Computed values

| Formula | Symmetry | Case | Functional | Remark | Result | lab value |
|---|---|---|---|---|---|---|
| Hf2CSn | R3m | (11-20) surface, 9.9 Å film | r²SCAN | - | mean density of states in a window of roughly ±0.2 eV centred on EF 0.519 states/eV per atom | - |
| Ca3Cu2Mn2As4 | P-3m1 | neutral As vacancy (4-fold site), 33-atom cell, from the pure elements | MACE-MPA-0 (machine-learned potential) | - | ΔEf 3.22 eV | - |
| CrPbO4 | I4_1/a | - | r²SCAN | - | electron effective mass m* 1.13 m0 | - |
| GaIn4As5 | I-4m2 | - | r2SCAN+D3(BJ)-ATM | doubtful: it includes the strain energy of another functional's geometry | formation energy per atom -0.37 eV/atom | - |
| TiBi2SrO6 | R3 | - | r2SCAN+D3(BJ) | - | static k value 34.6 | - |
| Cu7Au6 | R-3m | - | MACE-MPA-0 (machine-learned potential) | - | elastic stiffness coefficient c44 17.41 GPa; Hill-averaged Poisson ratio 0.401; longitudinal sound speed in the polycrystalline material 3.348 km/s; speed of sound (shear waves, polycrystal) 1.362 km/s; Debye temperature from elastic constants 187.0 K | - |
| VInF3 | C2/m | (010) surface, 8.0 Å film | GGA-PBEsol | - | calculated band-gap energy 0.00 eV | - |
| HfCoSi3 | Cmmm | (010) surface, 10.2 Å film | PET-OMat-S (machine-learned potential) | - | surface energy 1.76 J/m2 | - |
| ZnAg2Cl4 | I-4 | substitutional Se impurity at the Cl site (SeCl), 3.12% Se doping | LDA | - | net magnetic moment of the simulation cell (spin only) 1 μ_B; highest spin magnetic moment among all atomic sites 0.505 μ_B | - |
| Pd3CoSi4 | Pm | substitutional Ga impurity at the Si site (GaSi) (site 4 of 4), 1-in-16 replacement | PET-OMat-S (machine-learned potential) | - | substitution energy 0.05 eV | - |
| Cs2GeBr6 | Fm-3m | neutral Ge vacancy, 36-atom cell | r2SCANh | - | calculated maximum gap around the Fermi energy 1.066 eV; calculated energy separation between the highest filled and lowest empty states 1.066 eV | - |
| Al2CuSe4 | I-42m | - | r2SCAN+D4 | - | mean density of states in a window of roughly ±0.4 eV centred on EF 0.511 states/eV per atom | - |
| Zr2PdGa | P4/mmm | - | r²SCAN | - | formation energy per atom -0.61 eV/atom | - |
| MnAc2O2Se2 | P-1 | neutral interstitial Se (Se_i), calculated in a cell of 28 atoms | HSE | - | calculated maximum gap around the Fermi energy 2.743 eV; calculated energy separation between the highest filled and lowest empty states 2.743 eV; net magnetic moment of the simulation cell (spin only) 0.000 μ_B; highest spin magnetic moment among all atomic sites 4.242 μ_B | - |
| OsBaF6 | R-3 | - | GGA-PBEsol | - | elastic stiffness coefficient c11 50.05 GPa; elastic stiffness coefficient c12 22.76 GPa; elastic stiffness coefficient c13 18.46 GPa; elastic stiffness coefficient c33 78.76 GPa; elastic stiffness coefficient c44 5.88 GPa; highest spin magnetic moment among all atomic sites 1.151 μ_B | - |
| Pt2Zr2Te2SSe5 | Pm | - | HSE | doubtful: it includes the strain energy of another functional's geometry | formation energy per atom -0.94 eV/atom | - |
| RhK2Rb2O4 | C2/m | substitutional Fe impurity at the Rh site (FeRh), 1-in-4 replacement | HSE | - | calculated maximum gap around the Fermi energy 2.399 eV; calculated energy separation between the highest filled and lowest empty states 2.399 eV; net magnetic moment of the simulation cell (spin only) 13 μ_B; highest spin magnetic moment among all atomic sites 3.125 μ_B | - |
| InRh4NbMg2 | P4/mmm | substitutional Pt impurity at the Rh site (PtRh), 1-in-16 replacement | PET-OMat-S (machine-learned potential) | - | substitution energy -0.04 eV | - |
| Mo3W2S6Se4 | Cm | two-dimensional crystal, 2-layer slab | optB88-vdW | - | electron effective mass m* 0.49 m0 | - |
| NiCo3Ir | R3m | (11-20) slab, film thickness 5.1 Å | GGA-PBEsol | - | mean NN distance 2.354 Å; film thickness measured between the outermost atomic centers 3.748 Å; smallest interatomic separation 2.325 Å | - |
| Tl2FrCl3 | I4/mmm | (100) slab, film thickness 4.7 Å | N12-SX | - | calculated band-gap energy 4.61 eV | - |
| AlAgSe2 | R-3m | - | GGA-PBEsol | - | volume 22.8 A^3/atom | AlAgSe2 (I-42d): volume 23.83 Å³/atom (diffraction) |
| PtIr3Ge4 | Pm | substitutional Cu impurity at the Ir site (CuIr) (site 1 of 3), 1-in-12 replacement | HSE | - | substitution energy 0.43 eV | - |
| CaIrIn2 | Cmcm | (001) surface, 8.0 Å film | GAM | - | mean density of states in a window of roughly ±0.2 eV centred on EF 0.495 states/eV per atom | - |
| Ni9Zn2Sb | P4/mmm | Pb substituting for Sb, 1 in 4 | MACE-MPA-0 (machine-learned potential) | - | substitution energy 1.48 eV | - |
| SrCF | C2/m | (010) slab, film thickness 4.1 Å | GGA-PBEsol | - | surface energy 0.58 J/m2 | - |
| Cu2Ag2TeO6 | - | (010)-oriented film, thickness ≈ 9 Å, indices referred to the ordered cell, Zn substituted for the outermost Cu | GGA-PBEsol | doubtful | magnetic moment 0.09 μB/atom | - |
| Zn2MgSr5 | Fmmm | neutral Zn on the Mg site (ZnMg), 32-atom cell, μi = μi(pure element) | r²SCAN | - | ΔEf -0.11 eV | - |
| Be2BaN2 | I4/mcm | (101) slab, film thickness 9.3 Å | PBEsol+D3(BJ) | - | EA 1.78 eV | - |
| Zn5HgSe6 | R3 | - | LDA | - | calculated maximum gap around the Fermi energy 0.778 eV; calculated energy separation between the highest filled and lowest empty states 0.778 eV | - |
| Ag8Ge | I4/mmm | (100) slab, film thickness 4.3 Å | r2SCAN+SOC | doubtful | mean density of states in a window of roughly ±0.2 eV centred on EF 0.373 states/eV per atom | - |
| In3Cu8Hf | Cm | substitutional Ag impurity at the In site (AgIn) (next to 12 Cu, 3 Hf and 1 In), 1-in-9 replacement | optPBE-vdW | - | mean density of states in a window of roughly ±0.4 eV centred on EF 0.252 states/eV per atom | - |